DFT results

crystal; space group; system; theory; remark; result; expt.
fluorite-type PtAl2; Fm-3m, no. 225; -; MS2; -; formation energy per atom -0.9 eV per atom; formation enthalpy = -252 kJ/mol (quoted from the de Boer and Pretorius compilations)
tetragonal PbO; -; -1% biaxial strain in the (001) plane; LDA; -; volume 19 A^3/atom; unstrained PbO (P4/nmm): volume = 19.64 Å³/atom (diffraction)
hexagonal Ca2Sc2CAs2; P-6m2, no. 187; +1.2% uniaxial strain along [0001]; PBE; without LO-TO splitting; highest phonon wavenumber at q = 0 (without LO–TO splitting) 363 cm^-1; -
orthorhombic CsMnTiF6; Imma, no. 74; -; PBE+U; -; volume 18 A^3/atom; -